Simulation summary

Compound & Symmetry & System & Theory & Remark & Calculated E$_g$ [eV] & observed \\
\hline
HfTaAlC & #164 & +1.2% uniaxial deformation along [0001] & PBEsol & - & 0.00 & - \\
BST50 (BaSrTi$_2$O$_6$) & #123 & (100) in-plane biaxial strain of +2.4%, no out-of-plane cell relaxation & revPBE & - & 1.60 & Ba0.5Sr0.5TiO3 (alloy, Pm-3m): optical gap = 3.96 eV (film) \\
Mg$_2$SSe & #115 & biaxial ε$_∥$ = -2%, (001) plane & PBEsol & - & 2.68 & - \\
Co$_2$AlSi$_2$ & #164 & shear strain of +3.38% between the [11-20] and [0001] directions & PBE & - & 0.00 & - \\
bismuth ferrite (BiFeO$_3$) & #161 & at 5 gigapascals & AM05 & - & 0.65 & - \\
orthorhombic tridymite (silica) & #20 & biaxial ε$_∥$ = +1%, (001) plane & HSE06@PBE & - & 7.24 & unstrained SiO2 (phase not stated): band gap = 9.0 eV (indirect) \\
BN$_{6}$Sc$_{4}$Y & P3m1 & - & HSE03 & - & 1.57 & - \\
In4SeS3 & Pm & - & r2SCAN+D3(BJ) & doubtful & 1.17 & - \\
hexagonal diamond silicon & - & - & GW (G0W0@LDA) & - & 1.01 & band gap = 1.2 eV (4-layer polytype, optical transmission) \\
Zr$_7$P$_4$O$_8$ & #2 & +1.5% uniaxial deformation along [010] & HSE06@PBE & - & 1.39 & - \\
WMoS$_2$Se$_2$ & #6 & (001) in-plane biaxial strain of +3%, no out-of-plane cell relaxation & HSE06@PBE & - & 0.78 & WMoS2Se2 (alloy, P63/mmc): optical gap = 1.74 eV (nanostructure, UV-Vis absorbance) \\
Cu2ZnGeTe4 & I-4 & +1.6% biaxial strain in the (001) plane, other dimensions held & HSE06 & - & 0.46 & - \\
MgSnO$_2$ & #99 & at 6 gigapascals & HSE06@PBE & - & 2.16 & - \\
lithium hydroxide (LiOH) & #129 & - & r2SCAN+D3(BJ) & - & 5.08 & - \\
germanium difluoride (GeF$_2$) & #19 & biaxial ε$_∥$ = +1%, (100) plane & GLLB-SC & - & 6.34 & - \\
Mg$_3$Cd$_2$O$_5$ & #71 & (001) in-plane biaxial strain of +3%, no out-of-plane cell relaxation & PBE & - & 1.28 & - \\
HfZrTi2N4 & R3m & +2% biaxial strain in the (0001) plane & PBE & - & 0.00 & - \\
IrPtSi$_2$ & #11 & biaxial ε$_∥$ = +0.75%, (100) plane & PBEsol & - & 0.00 & - \\
GeSi$_3$O$_8$ & #143 & - & r2SCAN & - & 5.45 & - \\
ScY$_2$AlO$_6$ & #146 & with the lattice vectors of ScIn$_2$AlO$_6$ & LDA & - & 4.49 & - \\
In$_3$Ga$_2$AlN$_6$ & #156 & - & PBEsol & - & 0.29 & - \\
HfTaGeO$_6$ & #44 & at 15 gigapascals & LAK & - & 0.00 & - \\
BiVBr$_6$ & - & nanosheet, +3% uniaxial strain along the shortest lattice vector, other dimensions fixed & HSE06 & - & 2.35 & - \\
PtCdSb3 & I4mm & - & PBE & - & 0.00 & - \\
BaCaYPO$_6$ & #216 & - & PBE0@PBE & - & 7.12 & - \\
LuIn$_3$ & #221 & - & rev-vdW-DF2 & - & 0.00 & band gap = 0 eV (AuCu3 type, a metal, no gap) \\
SnSi$_3$ & #164 & - & revPBE & - & 0.00 & - \\
TiRu$_6$Ge$_3$Si$_3$ & #156 & - & PBE & - & 0.00 & - \\
Ge$_3$Si$_3$N$_8$ & #6 & biaxial ε$_∥$ = +3%, (100) plane & HSE06@PBE & - & 3.87 & - \\
MoCrO$_4$ & #35 & -1% uniaxial deformation along [100] & PBE & - & 0.00 & - \\
NbVW$_2$Ge$_4$Si$_4$ & #47 & shear strain of +2.25% between the [010] and [100] directions & PBEsol & - & 0.00 & - \\
SnGe$_7$Si$_2$ & #160 & - & GFN1-xTB (tight binding) & - & 0.00 & - \\